{"compound": "NbCo8", "space_group": "No. 139", "method": "PBEsol", "theoretical bandgap [eV]": 0.00}
{"compound": "CoNiRhSe4", "space_group": "No. 8", "method": "r2SCAN", "theoretical bandgap [eV]": 0.00}
{"compound": "Sr2Nb2O7", "space_group": "No. 36", "lab value": "band gap 3.9 eV (layered perovskite)", "method": "DD-RSH-CAM", "theoretical bandgap [eV]": 5.53}
{"compound": "TaWMoCo5", "space_group": "Amm2", "method": "PBEsol+DMFT", "theoretical bandgap [eV]": 0.00}
{"compound": "Ca3SiO", "space_group": "Pnma", "system": "at 3 GPa", "lab value": "Ca3SiO (Pnma) at ambient pressure: band gap 0.87 eV (powder, diffuse reflectance)", "method": "GW (G0W0 from HSE06)", "theoretical bandgap [eV]": 0.85}
{"compound": "Co3PtCu3", "space_group": "No. 44", "method": "PBEsol+DMFT", "theoretical bandgap [eV]": 0.00}
{"compound": "Ba2MnSO6", "space_group": "No. 123", "method": "r2SCAN", "remark": "not the ground state", "theoretical bandgap [eV]": 0.00}
{"compound": "Co2NiAg3", "space_group": "No. 156", "system": "+1% biaxial strain in the (0001) plane", "method": "r2SCAN", "theoretical bandgap [eV]": 0.00}
{"compound": "ordered AlAs0.75Sb0.25", "space_group": "No. 160", "system": "+1% uniaxial strain along [0001]", "method": "HSE06", "theoretical bandgap [eV]": 1.22}
{"compound": "ordered Sn0.6Ge0.4", "space_group": "No. 8", "system": "+1.2% shear strain between [100] and [010]", "method": "HSE06", "theoretical bandgap [eV]": 0.00}
{"compound": "Ba2HfZrF12", "space_group": "No. 21", "method": "M08-SO", "theoretical bandgap [eV]": 12.36}
{"compound": "MgCuAlTe3", "space_group": "No. 8", "method": "B1WC", "theoretical bandgap [eV]": 1.85}
{"compound": "C4H6N6O3", "space_group": "C2/c", "system": "at 4 GPa", "method": "vdW-DF-cx", "theoretical bandgap [eV]": 2.25}
{"compound": "EuAg", "space_group": "Pnma", "method": "HSE06", "theoretical bandgap [eV]": 0.00}
{"compound": "AsS2", "space_group": "No. 5", "method": "r²SCAN0", "theoretical bandgap [eV]": 3.50}
{"compound": "Zr2TiCo3Cu6", "space_group": "Fmmm", "system": "-1.6% biaxial strain in the (001) plane", "method": "HISS", "theoretical bandgap [eV]": 0.00}